Calculated properties

Ag1 Al1 S1 Se1 [Cc] was studied in r2SCAN+rVV10, where its shear modulus equals 18 GPa and its Young modulus equals 48 GPa.
Within HSE06, LaN2 [P-1] is found to have a calculated bandgap of 0.00 eV.
Within r2SCAN+rVV10, La3 Sb1 Si1 [Cmmm] is found to have a shear modulus of 31 GPa and a Young modulus of 79 GPa.
intermetallic SrCdGa [C2/m] was studied in r2SCAN, where its formation energy from the elements equals -0.47 eV per atom.
The (100) surface of Pb2CdTeO6 [C2/c] was studied in r2SCAN (remark: may be polar), where its γ$_{surf}$ equals 1.16 J m-2.
Within r2SCAN, the (211) surface of CaAg2Ga [Pnma] is found to have a γ$_{surf}$ of 0.88 J m-2.
monoclinic dysprosia [C2/m] was studied in r2SCAN0 (remark: 4f levels left out), where its calculated bandgap equals 6.68 eV. In the lab, Dy2O3 (Ia-3) shows a band gap of 4.9 eV.
Within r2SCAN, intermetallic PuNiIn$_5$ [P4/mmm] is found to have an average volume per atom of 22.5 Å³ per atom.
Ba3Al3P5 [R-3c] was studied in HSE06, where its calculated bandgap equals 2.12 eV.
Within r2SCANh, of the electrons alone, at long wavelengths, the barium cadmium oxide BaCdO$_2$ [Pnma] is found to have a birefringence Δn of 0.018 and a refraction index of 2.089.
α-niobium dioxide was studied in r2SCAN, where its density equals 5.88 g/cm3, its decomposition energy (negative if stable) equals -20 meV per atom and its cohesive energy (E$_{coh}$) equals 6.83 eV per atom. In the lab, NbO2 (I41/a) shows a density of 5.9 g/cm³ (single crystal, 293 K) and a cohesive energy of 6.9272 eV per atom (tetragonal, 0 K).
copper vanadium selenide [P-43m] was studied in derived from AMSET without the carriers' screening of phonons (r2SCAN's bands fitted to HSE06's, with spin-orbit coupling), and from the phonons' Boltzmann equation (r2SCAN+rVV10), where its ZT_max (n-type, T = 600 K, κ$_{ph}$ scaled from 300 K) equals 0.299.
manganese gallate [Imma] was studied in r2SCAN+U, where its largest local moment equals 4.17 μB, its J$_s$ equals 0.00 T and its energy of the lowest non-ferromagnetic order relative to the ferromagnetic state equals -40 meV per magnetic atom. When MnGa2O4 (cubic, Fd-3m) is measured, the ordered moment is 3.6 μB (for Mn, 4.2 K).
Within HSE06, Au2 B1 Ga1 S4 [I-4] is found to have a calculated bandgap of 1.65 eV.
The (10-10) surface of Sr2Au3In4 [P-62m] was studied in r2SCAN, where its work function Φ equals 3.26 eV.
Within r2SCAN, trimanganese silicide [I-4] is found to have an average volume per atom of 13.7 Å³ per atom. Measurements on Mn3Si (Fm-3m) find a volume of 11.67 Å³/atom (diffraction).
Within Boltzmann equation in the hybrid HSE06+D3, Ag1 Br2 Se6 [P-1] is found to have a ratio of coherences' conductivity κ$_C$ to total lattice thermal conductivity at room temperature (Boltzmann equation, HSE06) of 12.61 % and a mode-averaged phonon linewidth normalized by frequency at room temperature with the HSE06 hybrid functional of 3.2 %.
intermetallic Fe$_5$Zn$_4$ [I4/mmm] was studied in r2SCAN+DMFT at 600 K with a fixed double counting, where its relative change in resistivity for a tenfold reduction in the assumed scattering rate equals 4 %, its DMFT-calculated S²/ρ in the PM phase at 600 K equals 0.2 μW/(cm K²) and its electronic contribution to the thermal conductivity of the paramagnetic phase at 600 K (DMFT) equals 11.2 W/m-K.
Within r2SCAN+rVV10, the rubidium yttrium telluride RbYTe$_2$ [P6$_3$/mmc] is found to have a shear modulus of 19 GPa and a Young modulus of 47 GPa.
Ba1 Cu2 Ge1 S4 [P3$_1$21] was studied in perturbation theory (r2SCAN), where its high-frequency dielectric constant used as input to AMSET equals 7.0.
ordered Sr$_{0.75}$Ca$_{0.25}$O [I4/mmm] was studied in r2SCAN, where its average volume per atom equals 16.4 Å³ per atom.
Within r2SCAN, intermetallic Hf$_2$ZrCo$_9$(01-15) [R-3m] is found to have a work function Φ of 4.03 eV.
Within r2SCAN, the (301) surface of NaIr4Sb12 [Im-3] is found to have a γ$_{surf}$ of 0.99 J m-2.
Sc6SbS5 [C2/m] was studied in Ziman's formula (on r2SCAN's electron-phonon coupling, with PBEsol's spin-orbit correction), where its d ln ρ$_e$-ph/dT at room temperature (r2SCAN, SOC-corrected where applicable) equals 0.364 % per K.